compound & space group & case & lab value & method & volume [Å³ per atom] \\
\hline
LiO2 & P21/c & - & LiO2 (Fm-3m): volume = 8.59 Å³/atom (diffraction) & PBEsol & 9.7 \\
Heusler ZrPd2Al & Fm-3m & +1% biaxial strain in the (001) plane & - & HSE06 & 16.6 \\
TiWCoCu & Pmmm & - & - & PBEsol & 13.0 \\
monoclinic Al$_2$Cs$_2$P$_2$S & C2/m, No. 12 & (001)-plane biaxial strain: -2% & - & PBEsol & 26.4 \\
hexagonal Ca$_3$Zn & P-6m2, No. 187 & - & - & PBEsol & 34.1 \\
monoclinic CdMgSe$_3$TeZn$_2$ & Cm, No. 8 & - & - & PBEsol & 26.1 \\
orthorhombic AuPt$_2$Zn & Pmm2, No. 25 & - & - & rMS-RPBEl & 15.2 \\
hexagonal NbS & P-6m2, No. 187 & (10-10)-plane biaxial strain: -2% & unstrained NbS (P-6m2): volume = 15.55 Å³/atom (diffraction) & r2SCAN & 15.3 \\
tetragonal HfNi$_2$Si$_2$ & I4/mmm, No. 139 & - & - & TM & 13.2 \\
Ir2AlSi & Fm-3m & - & - & r2SCAN & 13.3 \\
rhombohedral Al$_4$GaN$_5$ & R3m, No. 160 & - & - & PET-OMAD-S+D3(BJ) (machine-learned potential) & 10.5 \\
ZrMo3C4 & I4/mmm & - & - & SevenNet-l3i5 (machine-learned potential) & 11.0 \\
trigonal AsGa$_3$P$_2$ & P3m1, No. 156 & - & - & PET-OMAD-S (machine-learned potential) & 20.9 \\
rhombohedral Mo$_2$Nb$_3$Ta$_2$ & R-3m, No. 166 & - & - & HSE06 & 17.1 \\
rhombohedral N$_4$Sc$_5$ & R-3m, No. 166 & - & - & rVV10 & 13.2 \\
antiperovskite OSnSr$_3$ & Pm-3m, No. 221 & (001)-plane biaxial strain: -2.4% & - & N12 & 25.6 \\